DFT results

formula, space group, system, lab value, theory, remark, result
LaPd2As2, Fmmm, -, -, DFT-PBEsol, -, volume 19.0 Å³ per atom
Sr2SbCl, R-3m, -, -, PET-OMat-S (machine-learned potential), -, formation energy -1.60 eV per atom
SrAgSi, P6_3/mmc, -, -, PET-MAD-S 1.6 (machine-learned potential), -, elastic constant C44 33.26 GPa; Poisson's ratio (Hill average) 0.279; longitudinal speed of sound in a polycrystal 4.358 km/s; transverse speed of sound in a polycrystal 2.413 km/s; elastic Debye temperature 273.3 K
WIr, I4_1/amd, -, -, r²SCAN-L, -, computed band gap 0.00 eV
ZrAuCu4, F-43m, -, -, r²SCAN+rVV10, -, density of states within about 0.2 eV of the Fermi level 0.527 states/eV per atom
InGaPSb, P21/m, on the lattice of InAlPSb, -, DFT-PBEsol, -, density of states within about 0.2 eV of the Fermi level 0.338 states/eV per atom
CdScSbTe, R3m, -, -, DFT (LDA), doubtful, hole mass (harmonic mean over directions) 1.359 m_e
Ba2CdTeO6, R-3, -, "Ba2CdTeO6 (I4/m): band gap = 3.3 eV (powder, diffuse reflectance)", DD-RSH-CAM, -, computed smallest direct gap 4.273 eV
KBaV2O6, Fm-3m, -, -, PET-OMat-S (machine-learned potential), -, lowest optical phonon at the zone centre (negative if imaginary) -601.7 cm⁻¹
CaOsO4, I4_1/a, -, -, r²SCANh, -, net magnetic moment 0.00 μB per atom
MgPb2Se3, P-3m1, -2.4% biaxial strain in the (0001) plane, -, DFT (LDA), -, volume 24.2 Å³ per atom
Cs2Li2PtO4, C2/m, -, -, DFT-r2SCAN, -, mean electron effective mass 1.83 electron masses